crystal & space group & system & functional & result & measured \\
\hline
tetragonal GeMnSr & #129 & - & DFT-r2SCAN & largest atomic moment 4.03 μB; magnetisation 0.00 T; lead of parallel spins over the best other order -280.1 meV per magnetic atom & ordered moment = 3.29 μB (powder, for Mn, neutron diffraction) \\
monoclinic Br6H4Sr5 & #12 & non-spin-polarized & DFT-PBE & formation energy -1.48 eV per atom & - \\
BeB2O4 & Cc & no spin & DFT-r2SCAN & formation energy -2.65 eV per atom & - \\
tetradymite Bi2STe2 & - & - & rev-vdW-DF2 & volume 32.0 Å³ per atom & volume = 32.29 Å³/atom (diffraction) \\
monoclinic Ag2AsS2 & #12 & - & DFT-HSE06 & theoretical band gap 1.94 eV & - \\
Mg2ZnP2 & P21/c & - & HSEsol & formation energy -0.61 eV per atom & - \\
rhombohedral Cl6In3Lu & #146 & - & DFT-PBE & volume 34.6 Å³ per atom & - \\
monoclinic RbSe3Ta & #12 & non-spin-polarized & r2SCAN+rVV10 & volume 27.5 Å³ per atom & - \\